Compound	Symmetry	System	Theory	Remark	Result	experiment
Rb2YScSe3S	Pm	-	GGA-PBEsol	-	longitudinal wave velocity of the polycrystalline aggregate 4.220 km s⁻¹; speed of sound (shear waves, polycrystal) 2.454 km s⁻¹; Θ_D (elastic) 269.1 K	-
MgCeCo2P2	P-3m1	-	r²SCAN	-	wavenumber of the lowest-lying optical phonon at the Brillouin zone centre (negative if imaginary) 112.2 cm^-1	-
Ni5AuAg2	Fmm2	-	MACE-MPA-0 (machine-learned potential)	-	E_f 0.21 eV per atom	-
KAgF2	P6_3/mmc	+3% biaxial strain in the (11-20) plane, other dimensions held	HSE06+BSE	-	ground-state direct-exciton binding energy 1.858 eV	-
ZrZn2	P-62m	-	LDA	doubtful: it includes the strain energy of another functional's geometry	E_f -0.30 eV per atom	ZrZn2 (Fd-3m): formation enthalpy = -148 kJ/mol, or -0.512 eV/atom (298 K)
KAgO	P4/nmm	-	r2SCAN+D3(BJ)-ATM	-	average volume per atom 16.8 Å^3/atom	KAgO (I-4m2): volume = 22.20 Å³/atom (diffraction)
8H-zinc monosulfide	-	-3.6% biaxial strain in the (10-10) plane	MACE-MPA-0 (machine-learned potential)	-	E_strained − E_unstrained 20.76 meV atom⁻¹; avg. in-plane stress (+ = tension) -4.668 GPa	-
Cu4SiGeSe6	Cm	-	GGA-PBEsol	-	average volume per atom 20.7 Å^3/atom	-
B19 MoRh	Pmma	-1.2% uniaxial strain along [010]	WC	-	density of states within about 0.2 eV of the Fermi energy 0.770 states/eV per atom; ⟨v_F⟩ 5.228 10⁵ m/s; E_strained − E_unstrained 3.264 meV atom⁻¹; σ (uniaxial, tension positive) -5.911 GPa	-
Hg2Cd2Se3Te	Pm	-	GGA-PBEsol	-	density ρ 6.872 g/cm³; mean nearest-neighbour distance 2.659 Å; lattice parameter a 7.168 Å; b-axis length 4.390 Å; unit-cell edge length c 7.607 Å; conventional unit-cell parameter β 90.04 °	-
delafossite copper(I) ferrite	-	-	AM05	doubtful: it relaxed to a cell whose proportions differ from the given one's by over 8%	density of states within about 0.2 eV of the Fermi energy 0.807 states/eV per atom; ⟨v_F⟩ 0.995 10⁵ m/s; spin polarization ratio near the Fermi energy -94.41 %; maximum spin magnetic moment on a single atom 1.010 μ_B	ordered moment = 4.4 μB (delafosite, for Fe)
Sc2B3N5	Imm2	-	MACE-MPA-0 (machine-learned potential)	-	average volume per atom 8.3 Å^3/atom	-
Pb2GeSn	Pmm2	at 1.5 GPa	GGA-PBEsol	-	average volume per atom 33.5 Å^3/atom	-
Li3NbSe2Te2	Cmm2	-	GGA-PBEsol	-	static dielectric constant κ 5.0	-
Cu2ZnSiS4 (CZSiS)	Pmn2_1	-	PBEsol+D3	-	calculated E_g^dir 1.645 eV	smallest direct gap = 3.32 eV (wurtz-stannite, 300 K)
ordered In0.5Ga0.5Se0.75Te0.25	R3m	-	HSE06+D3(BJ)	-	E_f -0.55 eV per atom	-
Pt4Pd4ZnAg	C2/m	-	HSE	-	calculated energy gap 0.00 eV	-
MgB2GeN4	I-42m	-1.2% uniaxial strain along [100]	GGA-PBEsol	-	average volume per atom 8.4 Å^3/atom	-
Mg2NBr	R-3m	-	PET-OMat-S+D3(BJ) (machine-learned potential)	-	VRH shear modulus G 56.67 GPa; isotropic Young's modulus in the Voigt–Reuss–Hill (VRH) scheme 138.6 GPa; elastic constant C11 211.9 GPa; elastic constant C12 43.52 GPa; elastic constant C13 24.84 GPa; elastic constant C33 153.6 GPa	-
Sr2InTaO6	C2/m	-	MACE-MPA-0 (machine-learned potential)	-	E_f -2.84 eV per atom	-
YScGe2O7	C2	-2.4% biaxial strain in the (001) plane	HSE	-	lattice parameter a 6.631 Å; b-axis length 8.648 Å; unit-cell edge length c 5.005 Å; density ρ 4.610 g/cm³; mean nearest-neighbour distance 1.812 Å; smallest first-neighbour distance of oxygen 1.739 Å	-
chalcopyrite magnesium germanium diphosphide	-	-2% biaxial strain in the (100) plane	mTASK	-	calculated energy gap 2.38 eV	unstrained MgGeP2 (sphalerite, F-43m): band gap = 2.0 eV
TiCoAl	I4mm	-0.5% uniaxial strain along [001]	r²SCAN	-	resistivity–mean free path product in the basal plane 12.30 10⁻¹⁶ Ω m²; c-axis resistivity–mean free path product 14.39 10⁻¹⁶ Ω m²	-
TiZr5C3	R3	-	LDA	-	density of states within about 0.2 eV of the Fermi energy 0.764 states/eV per atom	-